We ran WC on YAl5N6 (space group P-3m1) (remark: doubtful: it includes the strain energy of another functional's geometry) and found that its ΔEf is -1.27 eV atom⁻¹. We ran revPBE on trigonal CoCu₂ (space group P3̄m1, #164) and found that its total magnetic moment per atom is 0.50 Bohr magnetons per atom. When MnCoNiAl (space group P4mm) is calculated with SevenNet-l3i5 (machine-learned potential), the V/N is 11.7 Å³/atom. When a sheet of PbSe (ε_biax = -1% in plane) is calculated with DFT-LDA, the lowest optical phonon frequency at Γ (imaginary shown as negative) is 39.27 1/cm. When unstrained WSe2 (2H, P63/mmc) is measured, the smallest direct gap is 1.73 eV. When 2H-WSe2 (space group P63/mmc) (+1% biaxial strain in the (0001) plane) is calculated with DFT-LDA, the calculated lowest direct bandgap is 1.491 eV. We ran GGA-PBEsol on tetragonal Ga₃Al₂As₃Sb₂ (space group I4̄m2, #119) (at a pressure of 3 GPa) and found that its V/N is 24.5 Å³/atom. When rhombohedral PbHgSeTe (space group R3m, #160) is calculated with MACE-MPA-0 (machine-learned potential), the lowest optical phonon frequency at Γ (imaginary shown as negative) is 21.41 1/cm. We ran DFT-LDA on a sheet of MoSTe (-1.5% biaxial strain in its plane) and found that its strain-induced change in total energy is 6.803 meV per atom and its mean in-plane 2D stress (positive = tensile) is -2.353 N/m. We ran rVV10 on hexagonal HgGeSe₂ (space group P6̄m2, #187) and found that its V/N is 32.4 Å³/atom. When rhombohedral Sn₂Pb₃Si₃ (space group R3m, #160) ((0001) in-plane biaxial strain of -1%) is calculated with GGA-PBEsol, the electronic density of states near the Fermi level (within about 0.2 eV) is 0.126 states/eV per atom, the strain-induced change in total energy is 1.792 meV per atom and the average in-plane stress (tensile positive) is -0.924 GPa. When BiSbTe3 (space group R3m) (R3m order with 33% unlike pairs) is calculated with revPBE+D3(BJ) (remark: doubtful: it includes the strain energy of another functional's geometry), the total energy with respect to the P21/m-ordered phase is 1.321 meV per atom. When trigonal SnSiO₄ (space group P3̄m1, #164) is calculated with HSE, the calculated lowest direct bandgap is 3.574 eV. We ran CHGNet 0.3.0 (machine-learned potential) on monoclinic RuCoNi (space group P2₁/m, #11) and found that its V/N is 12.0 Å³/atom. In experiments on TiN (Fm-3m), the shear modulus is 173 GPa (Brillouin scattering), the Young's modulus is 440 GPa, the C11 is 625 GPa (cubic) and the C12 is 165 GPa (cubic). When TiN is calculated with GGA-PBEsol, the electronic density of states near the Fermi level (within about 0.2 eV) is 0.403 states/eV per atom, the avg. Fermi velocity vF is 7.320 10⁵ m/s, the polycrystalline shear modulus in the Voigt-Reuss-Hill approximation is 201.0 GPa, the Young's modulus E in the Hill approximation is 493.1 GPa, the elastic modulus C11 is 641.9 GPa and the elastic modulus C12 is 130.5 GPa. We ran GGA-PBE on monoclinic Ta₄NbCrC₄ (space group C2/m, #12) and found that its electronic density of states near the Fermi level (within about 0.2 eV) is 0.422 states/eV per atom, its spin polarization ratio near the Fermi energy is 35.86 % and its largest single-site spin moment (m_max) is 1.665 μ_B. We ran BLYP on Sc3HfIr8 (space group R3m) (remark: doubtful: it includes the strain energy of another functional's geometry) and found that its ΔEf is -0.76 eV atom⁻¹. We ran r2SCAN+rVV10 on monoclinic Sn₂Pb₆Se₅Te₃ (space group Pm, #6) (remark: doubtful: it includes the strain energy of another functional's geometry) and found that its ΔEf is -0.52 eV atom⁻¹. We ran GGA-PBE on defect chalcopyrite CdGa₂S₄ (space group I4̄, #82) and found that its ΔEf is -0.70 eV atom⁻¹. In the lab, ZnS (F-43m) shows a shear modulus of 31.2 GPa (β) and a Young's modulus of 74 GPa (polycrystal, CVD, treated at high temperature and pressure). We ran GGA-PBEsol on zinc-blende ZnS and found that its polycrystalline shear modulus in the Voigt-Reuss-Hill approximation is 34.95 GPa, its Young's modulus E in the Hill approximation is 91.37 GPa and its energy per atom referenced to form 1 in space group P63mc is -0.88 meV per atom. When monoclinic RbNaH₂O₂ (space group Pm, #6) (-2% [001] uniaxial strain) is calculated with GGA-PBEsol, the unit-cell edge length a is 4.225 Å, the b-axis lattice constant is 4.010 Å, the cell parameter along the c axis is 5.795 Å, the density is 2.555 g/cm^3, the average nearest-neighbor distance is 1.475 Å and the smallest first-neighbour distance of rubidium is 2.759 Å. We ran DFT-LDA on a sheet of SnBiInTe₄ (ε_biax = +0.75% in plane) and found that its hole eff. mass (directional harmonic avg.) is 0.230 m_e, its strain-induced change in total energy is 0.872 meV per atom and its mean in-plane 2D stress (positive = tensile) is 0.774 N/m. We ran GGA-PBE on trigonal YGaN₂ (space group P3m1, #156) ((0001) in-plane biaxial strain of -1.2%) and found that its average in-plane stress (tensile positive) is -1.971 GPa. We ran RPBE on trigonal Pb₂CdS₃ (space group P3̄m1, #164) and found that its K0 is 54 GPa. In the lab, ScAlO3 (Pnma) shows a volume of 9.30 Å³/atom (283 K, diffraction). We ran SevenNet-l3i5 (machine-learned potential) on ScAlO3 (space group Cm) and found that its V/N is 11.0 Å³/atom. We ran HSE06@PBE on monoclinic SnPtS₄ (space group P2/m, #10) ((001) in-plane biaxial strain of -1.5%) and found that its calculated lowest direct bandgap is 1.589 eV. As measured, CdTe (P63mc) has a band gap of 1.47 eV (film, UV-Vis absorption). When hexagonal CdTe (-1.5% [0001] uniaxial strain) is calculated with B3LYP, the calculated lowest direct bandgap is 1.658 eV. In experiments on Fe3Pt (Pm-3m), the ordered moment is 2.7 μB (ordered fcc, for Fe). We ran MS2 on L12 Fe₃Pt and found that its electronic density of states near the Fermi level (within about 0.2 eV) is 1.008 states/eV per atom, its avg. Fermi velocity vF is 3.275 10⁵ m/s, its spin polarization ratio near the Fermi energy is -64.06 % and its largest single-site spin moment (m_max) is 2.801 μ_B. Measurements on Ta (Im-3m) find a C44 of 82.6 GPa (single crystal). When alpha-Ta is calculated with r²SCAN, the elastic modulus C44 is 79.42 GPa. When monoclinic AsGa₂AlN₄ (space group Pm, #6) is calculated with GGA-PBEsol, the V/N is 12.0 Å³/atom. We ran GGA-PBEsol on Sc2O3 (space group R-3c) (on the lattice of In2O3) and found that its average nearest-neighbor distance is 2.133 Å and its mean distance d_avg of the 6 nearest atoms from the Sc site is 2.186 Å. When tetragonal Sr₂HfTiO₆ (space group I4/m, #87) is calculated with r²SCAN (remark: doubtful), the hole eff. mass (directional harmonic avg.) is 1.884 m_e. When tetragonal HfTiZr₂O₈ (space group I4̄2m, #121) is calculated with GGA-PBEsol, the unit-cell edge length a is 5.010 Å, the cell parameter along the c axis is 10.35 Å, the density is 6.860 g/cm^3 and the average nearest-neighbor distance is 1.976 Å.